Simulation summary

- Pt4CuAl3 [P2/m]: EAM (force field) (remark: doubtful: it relaxed to a cell whose proportions differ from the given one's by over 8%; without LO-TO splitting) top zone-centre optical mode 317 cm-1
- Fr2PdH4 [I4/mmm, #139]: PBEsol (remark: without LO-TO splitting) top zone-centre optical mode 1861 cm-1
- HfNb3N2 [P4mm, #99]: HSE06 (remark: without LO-TO splitting) top zone-centre optical mode 671 cm-1
- Nb3IrPdIn3 [P-6, #174]: SevenNet-l3i5 (machine-learned potential) (remark: without LO-TO splitting) top zone-centre optical mode 204 cm-1
- V5Mo4 [P-3m1]: PET-OMat-S (machine-learned potential) (remark: without LO-TO splitting) top zone-centre optical mode 279 cm-1
- Zr2Ti4FeAs2 [Amm2, #38]: SevenNet-0 (machine-learned potential) (remark: without LO-TO splitting) top zone-centre optical mode 230 cm-1
- HfPdNiAl [F-43m]: MACE-MPA-0 (machine-learned potential) (remark: without LO-TO splitting) top zone-centre optical mode 248 cm-1
- La4WAs2Te [P2/m, #10]: PBEsol (remark: without LO-TO splitting) top zone-centre optical mode 179 cm-1
- KUO3 [Pm-3m, #221]: r²SCAN (remark: doubtful; without LO-TO splitting) top zone-centre optical mode 442 cm-1
- NaBaCoH6 [F-43m, #216]: PET-OMat-S (machine-learned potential) (remark: without LO-TO splitting) top zone-centre optical mode 1788 cm-1
- K2TeBr4I2 [C2/m, #12]: PET-MAD-S 1.6+D3(BJ) (machine-learned potential) (remark: without LO-TO splitting) top zone-centre optical mode 194 cm-1
- LuAgP2 [P4/nmm, #129]: PBEsol (remark: without LO-TO splitting) top zone-centre optical mode 288 cm-1
- B6P3BiSb2 [P3m1, #156]: MACE-MPA-0 (machine-learned potential) (remark: without LO-TO splitting) top zone-centre optical mode 577 cm-1
- PtCuAl6 [P4/mmm, #123]: PET-OMat-S (machine-learned potential) (remark: without LO-TO splitting) top zone-centre optical mode 297 cm-1
- β-InSe [P6_3/mmc, #194]: HSE06+D3 (remark: without LO-TO splitting) top zone-centre optical mode 230 cm-1; vs lab value: highest zone-centre phonon = 227 cm⁻¹ (micro-Raman at room temperature)
- RuPt4Ni3 [I4/mmm]: PBEsol (remark: without LO-TO splitting) top zone-centre optical mode 244 cm-1
- PbFI, freestanding sheet: LDA (remark: without LO-TO splitting) top zone-centre optical mode 350 cm-1
- GaBPAs [R3m, #160], +1.2% biaxial strain in the (0001) plane: PBEsol (remark: without LO-TO splitting) top zone-centre optical mode 711 cm-1
- Al3Ga2P2As3 [Cm]: GFN1-xTB (tight binding) (remark: without LO-TO splitting) top zone-centre optical mode 393 cm-1
- W2GaC [P6_3/mmc, #194]: PET-OMAD-S (machine-learned potential) (remark: without LO-TO splitting) top zone-centre optical mode 647 cm-1
- WPd12 [Im-3, #204]: GFN1-xTB (tight binding) (remark: without LO-TO splitting) top zone-centre optical mode 203 cm-1
- Ag2Cu7 [P-31m, #162]: SevenNet-l3i5 (machine-learned potential) (remark: without LO-TO splitting) top zone-centre optical mode 231 cm-1
- DyCu2Pb [Fm-3m, #225]: r²SCAN (remark: without LO-TO splitting) top zone-centre optical mode 141 cm-1
- CrPd2Cu6 [C2/m]: MACE-MPA-0 (machine-learned potential) (remark: without LO-TO splitting) top zone-centre optical mode 215 cm-1
- Al4BSb5 [I-4m2, #119]: PET-OMAD-S (machine-learned potential) (remark: without LO-TO splitting) top zone-centre optical mode 479 cm-1
- Sr5Se2S2Te [Immm, #71]: PET-OMat-S (machine-learned potential) (remark: without LO-TO splitting) top zone-centre optical mode 222 cm-1
- Mn2CoZn [F-43m, #216]: SOGGA (remark: not the ground state; without LO-TO splitting) top zone-centre optical mode 279 cm-1
- Mg6SnAl [P4/mmm, #123]: SevenNet-l3i5 (machine-learned potential) (remark: without LO-TO splitting) top zone-centre optical mode 211 cm-1
- BaZrP2 [R-3m, #166]: PBEsol (remark: without LO-TO splitting) top zone-centre optical mode 311 cm-1
- BaHfAs2O8 [P-3m1]: PBEsol (remark: without LO-TO splitting) top zone-centre optical mode 987 cm-1
- willemite-type Zn2GeO4, -1% uniaxial strain along [0001]: r²SCAN (remark: without LO-TO splitting) top zone-centre optical mode 800 cm-1; vs lab value: unstrained Zn2GeO4 (R-3): highest zone-centre phonon = 802 cm⁻¹ (micro-Raman)
- TiPbSe [P4/nmm, #129]: PET-OMAD-S (machine-learned potential) (remark: without LO-TO splitting) top zone-centre optical mode 269 cm-1